DFT results

Within hybrid DFT (HSE06), InAlO3 in R3c is found to have a calculated Eg^dir of 4.131 eV.

Within DFT (PBEsol), the (100) surface of SbGa2P2As in Imm2 (7.8 Å film) (remark: doubtful: the gap is so narrow that the bands may be crossed or inverted) is found to have a calculated Eg^dir of 0.101 eV.

Within DFT (PBE), alpha-NaS in P-62m is found to have a calculated Eg^dir of 1.705 eV.

In experiments on bulk Bi2Te2Se (R-3m), the band gap is 0.29 eV (maximum of Bi2Te3-Bi2Se3 alloy series, near this composition). A freestanding sheet of Bi2Te2Se in R-3m (thickness 1 layer) was studied in revPBE+D3, where its calculated Eg^dir equals 1.287 eV.

Within DFT (PBEsol), Ga2Al3AsSb4 (11-20) in R3m (8.6 Å thick film) is found to have a calculated Eg^dir of 1.055 eV.

Within DFT (LDA), CsNa3O2 in C2/m is found to have a calculated Eg^dir of 1.330 eV.

Within rSCAN, GaAlN2 (11-20) in R3m (9.5 Å thick film) is found to have a calculated Eg^dir of 2.451 eV.

BiSbTe3 in Cm was studied in PBE+D3(BJ) (remark: doubtful: the gap is so narrow that the bands may be crossed or inverted), where its calculated Eg^dir equals 0.087 eV.

Within HSE06@PBE, the (100) surface of InGa2N3 in Cmc21 (5.0 Å film) is found to have a calculated Eg^dir of 2.220 eV.

Within rev-vdW-DF2, YSc4N5 (100) in C2/m (9.4 Å thick film) is found to have a calculated Eg^dir of 0.672 eV.

WMoO6 in Pmn2_1 was studied in DFT (PBE), where its calculated Eg^dir equals 2.180 eV.

Within rSCAN, Ga2AlNP2 in Cm is found to have a calculated Eg^dir of 0.775 eV.

Within HSE06@PBE, a freestanding sheet of HfZrSe4 in P2_1/m (thickness 1 layer) is found to have a calculated Eg^dir of 1.282 eV.

Experiment gives bulk MgTe (β, wurtzite, P63mc) a band gap of 3.49 eV (direct). Within hybrid DFT (HSE06), wurtzite magnesium telluride (11-20) (11.4 Å thick film) is found to have a calculated Eg^dir of 3.461 eV.

Within HSE06@PBE, the (11-20) surface of HgAs2O6 in P-31m (7.4 Å film) is found to have a calculated Eg^dir of 3.681 eV.

As measured, bulk GeO2 (hexagonal, quartz type, P3121) has a band gap of 6.6 eV. α-quartz germanium(IV) oxide (0001) (7.7 Å thick film) was studied in PBE0@PBE, where its calculated Eg^dir equals 5.148 eV.

Within PBE0@PBE, BiSb3Se3Te3 in Cm (remark: doubtful: the step to a band edge, which was taken from another method's bands, may not hold here) is found to have a calculated Eg^dir of 0.438 eV.

In experiments on bulk GaN (zincblende, F-43m), the band gap is 3.3 eV (0 K, direct). zinc-blende gallium mononitride (110) in F-43m (11.3 Å thick film) was studied in HSE06@PBE, where its calculated Eg^dir equals 2.837 eV.

The (11-20) surface of In3PSb2 in P3m1 (9.1 Å film) was studied in DFT (PBE), where its calculated Eg^dir equals 0.785 eV.

When AgGaSe2 (I-42d) is measured, the band gap is 1.83 eV (chalcopyrite, 300 K). chalcopyrite silver selenogallate was studied in HSE06@PBE, where its calculated Eg^dir equals 1.302 eV.

Within hybrid DFT (HSE06), HfSnO4 (010) in Cmmm (13.8 Å thick film) is found to have a calculated Eg^dir of 3.390 eV.

Within DFT (PBE), TiPtSi (110) in F-43m (10.4 Å thick film) is found to have a calculated Eg^dir of 0.160 eV.

In the lab, bulk Si (Fd-3m) shows a smallest direct gap of 3.4 eV (298 K, at Γ). Within DFT (PBE), c-elemental silicon (111) (film thickness: 12.6 Å, termination: H) is found to have a calculated Eg^dir of 1.652 eV.

When MgSiN2 (Pna21) is measured, the smallest direct gap is 6.35 eV (film, optical transmittance). Within PW91, chalcopyrite magnesium silicon nitride (110) (9.8 Å thick film) is found to have a calculated Eg^dir of 2.771 eV.